Computed values

Crystal, Space group, Case, Theory, Remark, Result, expt.
Cu2SiS3, No. 36, -, GGA-PBEsol, -, lowest optical phonon at the zone centre (negative if imaginary) 67.48 cm⁻¹; mean lattice thermal conductivity at 300 K 7.086 W/(m K); mean lattice thermal conductivity at 300 K with a single isotope of each element 7.135 W/(m K), "thermal conductivity = 2.3 W/(m K) (high-temperature allotrope, polycrystal, 298 K)"
Co4Ti3Al, No. 229, -, GGA-PBEsol, -, volume 12.3 Å³/atom, -
zinc-blende Si0.5Ge0.5, -, -, MS2, -, volume 21.4 Å³/atom, -
Mg2IrCu3, R-3m, -, r2SCAN+rVV10, -, density of states within about 0.4 eV of the Fermi level 0.418 states/eV per atom, -
Cs2HfCl4Br2, No. 139, -, DD-RSH-CAM, -, calculated band gap 6.71 eV, -
Mg2PtGaO6, No. 146, -, r2SCAN-L, -, volume 10.3 Å³/atom, -
rhombohedral LaFeO3, -, -, WC, -, density of states within about 0.2 eV of the Fermi level 0.620 states/eV per atom; spin polarisation near the Fermi level -48.32 %; largest spin moment on one atom 3.078 μB, "LaFeO3 (orthorhombic perovskite, Pnma): ordered moment = 4.6 μB (for Fe)"
Li2GeF6, No. 162, -, GGA-PBEsol, without LO-TO splitting, highest zone-center phonon 591 cm-1, -
cubic Laves phase TaCr2, -, -, rev-vdW-DF2, -, density of states within about 0.2 eV of the Fermi level 1.033 states/eV per atom, -
MgLaY, I4mm, -, HSE06 hybrid DFT, -, density of states within about 0.4 eV of the Fermi level 0.989 states/eV per atom, -
SrCaCdI6, P312, -, PET-OMat-S+D3(BJ) (machine-learned potential), -, bulk modulus 14 GPa, -
ordered Na0.5Li0.5GaTe2, No. 82, -, HSE06 hybrid DFT, -, formation energy -0.72 eV/atom, -
Sc2SeP, No. 194, -, GGA-PBEsol, -, resistivity at 300 K 20.4 μΩ cm, -
ordered CdS0.2Se0.8, No. 82, -, Stillinger-Weber (force field), -, bulk modulus 55 GPa, -
Sn2V2CGe3, No. 25, -, HSE06 hybrid DFT, doubtful: the cell isn't fully relaxed, formation energy 0.51 eV/atom, -
ordered RbLiTe0.75Se0.25, No. 107, -, mBEEF, -, electron effective mass 0.30 m_e, -
Sc2Ti4O11, No. 12, -, GGA-PBEsol, -, bulk modulus 164 GPa, -
CaTi2Pt2, No. 139, -, r2SCAN meta-GGA, -, density of states within about 0.2 eV of the Fermi level 0.572 states/eV per atom, -
NbIr2Cu, No. 139, -, GGA-PBEsol, -, bulk modulus 282 GPa, -
BaPbTe2, R-3m, -, DFT-LDA, -, bulk modulus 41 GPa, -
TiPt2Se5Te, Cm, at 6 GPa, HSE06+D3(BJ), -, calculated band gap 0.00 eV, -
Cs2SrMnBr6, P-3m1, -, PET-OMat-S (machine-learned potential), -, formation energy -1.76 eV/atom, -
YSAt, No. 11, -, DFT-LDA, -, formation energy -1.83 eV/atom, -
ordered Sc3Cu2Al0.5In0.5, No. 139, -, HSE06 hybrid DFT, -, formation energy -0.37 eV/atom, -